1. Ruddlesden-Popper Sr5Ti4O13, (001) film clamped to the lattice of SrRuO3, space group Ccc2, the ideal Ruddlesden-Popper cell's axes a ≤ b: r²SCAN+rVV10 (remark: not checked against measurements; its symmetry isn't settled) a 3.910 Å, unit cell parameter b 3.910 Å, c 35.780 Å, V/f.u. 273.46 Å³, mean bridging-anion bond angle between neighbouring octahedra 177.7 degrees
2. polar orthorhombic (Pca21) Hf0.5Zr0.5O2 with Ca on 6.25% of the cation sites and compensating vacancies on 3.12% of the O sites, (001) film at +2% biaxial strain, one quasi-random Hf15Zr15Ca2O62 cell: LDA (remark: not checked against measurements) lattice constant a 5.305 Å, b-axis lattice parameter 5.102 Å, lattice parameter c 4.987 Å
3. layered hexagonal AlN co-doped with 8.33 cat% Ca and 8.33 cat% Si, held flat, Al40Ca4Si4N48 SQS supercell, one configuration, coherent with wurtzite (0001) at +3% biaxial strain: r2SCAN (remark: not checked against measurements) lattice constant a 3.239 Å, lattice parameter c 4.321 Å
4. w-Al0.954Sc0.046N with a 180° domain wall on (10-10), zigzag-type IDB*, one random solid-solution snapshot, N = 216 sites: r²SCAN+rVV10 a_single-domain 3.124 Å, unit-cell parameter c in the single-domain state 4.984 Å
5. indium-doped wurtzite Al0.83Sc0.17N (4.17% of cation sites), σ = 0, single SQS configuration, Al38Sc8In2N48: r²SCAN+rVV10 (remark: not checked against measurements) lattice constant a 3.193 Å, lattice parameter c 5.044 Å
6. polar orthorhombic (Pca21) ZrO2 with K on 6.25% of the cation sites and compensating vacancies on 4.69% of the O sites, stress-free, one quasi-random Zr30K2O61 cell: LDA (remark: not checked against measurements; a more distorted form of the stress-free polar phase is lower) lattice constant a 5.230 Å, b-axis lattice parameter 5.000 Å, lattice parameter c 5.085 Å
7. h-BN-like AlN with 8.33% In substitution on the cation sublattice, layers constrained to be planar, Al44In4N48 SQS supercell, one configuration, coherent with wurtzite (0001) at -2% biaxial strain: LDA (remark: not checked against measurements) lattice constant a 3.059 Å, lattice parameter c 4.601 Å
8. Pt5ZnP (platinum zinc phosphide) (P4/mmm): r2SCAN a 3.888 Å, c 6.943 Å
9. indium-doped wurtzite GaN (16.7% of cation sites), (0001) film, +1% biaxial strain, one Ga40In8N48 SQS: LDA (remark: not checked against measurements) lattice constant a 3.243 Å, lattice parameter c 5.197 Å
10. SrAuSi3 (strontium gold silicide) (I4mm): r2SCAN a 4.423 Å, c 9.923 Å; vs observed: a = 4.409, c = 9.947 Å
11. Ga- and Ta-codoped o-ZrO2 (Pca2₁), Ga at 3.12% and Ta at 3.12% of the cation sublattice, σ = 0, single SQS configuration, Zr30GaTaO64: r2SCAN (remark: not checked against measurements) lattice constant a 5.288 Å, b-axis lattice parameter 5.059 Å, lattice parameter c 5.087 Å
12. AlN (wurtzite), Ca content 16.7% and Hf content 16.7% of cation sites, (0001) film, 0% biaxial strain, one Al32Ca8Hf8N48 SQS: r²SCAN+rVV10 (remark: not checked against measurements) lattice constant a 3.298 Å, lattice parameter c 5.140 Å